We ran DFT-HSE06 on Cu2 Sb1 Sn1 [P6̄m2] (remark: doubtful) and found that its Fermi-surface average of vF is 9.763 10⁵ m/s. In the lab, SrFeO3 (Pm-3m) shows a saturation moment per atom of 0.7 μB (in a saturating field, 4 K, pulsed-field magnetization along [111]). We ran BEEF-vdW on cubic perovskite SrFeO3 [Pm-3m] and found that its magnetic moment is 0.70 Bohr magnetons per atom. We ran SCAN+rVV10 on CaHF (calcium hydride fluoride) [F4̄3m] and found that its strong-absorption edge at α = 10 × 10⁴ cm⁻¹ is 5.483 eV, its optical reflectance for 589 nm light is 6.478 %, its refractive index n (λ = 589 nm) is 1.683, its optical constant k at λ = 589 nm is 0.000, its refractive index n (λ = 193 nm) is 1.677 and its optical constant k at λ = 193 nm is 0.688. We ran RS-DDH on S4 Se1 Zr1 [P2/m] and found that its computed lowest direct bandgap is 1.477 eV. We ran TASK on YAuTe2 [P-3m1] and found that its orientationally averaged effective hole mass (harmonic average) is 0.222 mₑ. We ran HISS on Fe1 Pd1 Se4 [P2₁/c] and found that its computed bandgap is 0.00 eV. We ran DFT-HSE06 on Ag3 O1 P1 S3 [Cm] (on the lattice of Ag3POSe3) and found that its average nearest-neighbor distance ⟨dNN⟩ is 2.113 Å and its avg. 1NN shell distance (S site) is 2.334 Å. We ran DFT-r2SCAN on Ag1 Sc1 Si2 [P4/nmm] and found that its computed bandgap is 0.00 eV. We ran MACE-MPA-0 (machine-learned potential) on Pt4 Ti5 W1 [P4/mmm] and found that its V/N is 15.9 Å³/atom. We ran ωB97X on CdCN2 [R-3m] (-0.8% biaxial strain in the (0001) plane) and found that its computed bandgap is 8.39 eV. When Pt1 Se2 Te2 V1 [P3̄m1] is calculated with rVV10, the V/N is 24.3 Å³/atom. When Ag4 Au5 Sb1 [P3m1] is calculated with HISS, the computed bandgap is 0.00 eV. We ran DFT-PBEsol on Pb6 Se5 Te1 [P3̄m1] and found that its computed lowest direct bandgap is 0.261 eV. When Cd1 Pt2 Sc1 [Fm3̄m] is calculated with TM, the density of states N(E) averaged over approximately EF ± 0.2 eV is 0.473 states/eV per atom and the Fermi-surface average of vF is 7.493 10⁵ m/s. We ran WC on Sc4BiSe3 [Pmmm] and found that its density of states N(E) averaged over approximately EF ± 0.2 eV is 0.583 states/eV per atom. We ran DFT-r2SCAN on Hf1 Pt2 S1 Se5 [P3m1] (remark: doubtful: it includes the strain energy of another functional's geometry) and found that its formation energy is -0.81 eV atom⁻¹. We ran DFT-r2SCAN on Bi2 Ca4 O2 Pb1 [Pmm2] and found that its electron effective mass is 0.26 mₑ. We ran AM05 on Al1 Fe2 Rh2 Si1 Ti2 [P4̄m2] and found that its density of states N(E) averaged over approximately EF ± 0.2 eV is 0.632 states/eV per atom, its spin polarization P close to the Fermi level is 41.22 % and its largest atomic spin magnetic moment is 0.424 μB. When Hg1 Se1 Te1 Zn1 [C2] (P1 order with 50% unlike pairs) is calculated with DFT-HSE06, the formation energy is -0.49 eV atom⁻¹. When Al1 Au1 V2 [I4/mmm] is calculated with vdW-DF3-opt1 (remark: doubtful), the Fermi-surface average of vF is 3.335 10⁵ m/s. We ran DFT-PBEsol on Cd3 Se4 Zn1 [P4̄3m] (remark: without LO-TO splitting) and found that its highest-frequency Γ mode without LO–TO splitting is 198 cm-1. When Co7 Ir5 [P3m1] is calculated with AM05 (remark: not the ground state; doubtful: it includes the strain energy of another functional's geometry), the formation energy is 0.07 eV atom⁻¹. When Al4 Co2 Ni3 Pt3 [Pm] (at 5 GPa) is calculated with EAM (force field) (remark: doubtful: it relaxed to a cell whose proportions differ from the given one's by over 8%), the V/N is 13.0 Å³/atom. When F2 Ni1 O6 Te2 [P3̄] is calculated with r2SCAN+rVV10, the V/N is 12.7 Å³/atom.